Q: What does optPBE-vdW give for GeIn2La3 (space group P-3m1, trigonal)?
A: The density of electronic states g(E) within roughly 0.2 eV on either side of the Fermi level is 0.551 states/eV per atom.

Q: What does MACE-MPA-0 (machine-learned potential) give for B3CHf4 (space group P4/mmm, tetragonal)?
A: The lowest ω_opt(Γ) (< 0 if imaginary) is 73.22 cm^-1.

Task: estimate the HSE06 result for GaHf2N (space group P6_3/mmc, hexagonal).
Answer: K_0 171 GPa

Q: What does HSE03 give for Y2AgGe (space group Amm2) (remark: without LO-TO splitting)?
A: The ω_max(Γ) is 180 cm^-1.

Task: estimate the LDA result for NbNi (space group P4/mmm, tetragonal) (on the lattice of VNi).
Answer: density of electronic states g(E) within roughly 0.2 eV on either side of the Fermi level 0.576 states/eV per atom, ⟨v_F⟩ 6.068 10⁵ m/s and maximum spin magnetic moment on a single atom 0.000 μB

Task: estimate the r2SCAN+D3(BJ)-ATM result for OSb2Se2 (space group Cmc2_1, orthorhombic) (remark: doubtful).
Answer: orientationally averaged electronic relative permittivity ε_r,∞ 15.10 and directionally averaged long-wavelength refractive index 3.886

Q: What does PBEsol give for CdMg2S4Zn (space group R3m, rhombohedral)?
A: The Debye temperature (elastic) is 415.4 K.

Q: What does LDA (VWN) give for TeV2 (space group P4/nmm, tetragonal)?
A: The density of electronic states g(E) within roughly 0.2 eV on either side of the Fermi level is 0.906 states/eV per atom.

Task: estimate the r2SCAN result for R-niobia (+3.6% shear strain between [010] and [001]).
Answer: maximum distance from O to its first-shell neighbors 2.198 Å

Task: estimate the r2SCAN result for Sc4SbTe4 (space group C2/m) (-3% uniaxial strain along [001], other dimensions held) (remark: without LO-TO splitting).
Answer: ω_max(Γ) 235 cm^-1

Task: estimate the r2SCAN result for Li9NS3 (space group Pm-3m, cubic).
Answer: formation enthalpy -1.22 eV/atom

Q: What does PBEsol+DMFT give for FeCu2Sn4 (space group I4/mmm)?
A: The calculated E_gap is 0.00 eV.

Task: estimate the HSE06 result for Cl6K3Sc (space group R-3, rhombohedral).
Answer: formation enthalpy -2.23 eV/atom

Task: estimate the PBEsol result for rhombohedral aluminium carbide (+2.4% uniaxial strain along [11-20]).
Answer: average volume per atom 11.6 Å³ per atom
Measurements on unstrained Al4C3 (R-3m) find a volume of 11.42 Å³/atom (diffraction).

Q: What does TASK give for AcH6Rh (space group R-3m, rhombohedral)?
A: The CBM effective mass is 0.50 m_0.

Q: What does r2SCAN give for IrNiRhW (space group I-4m2, tetragonal)?
A: The formation enthalpy is -0.22 eV/atom.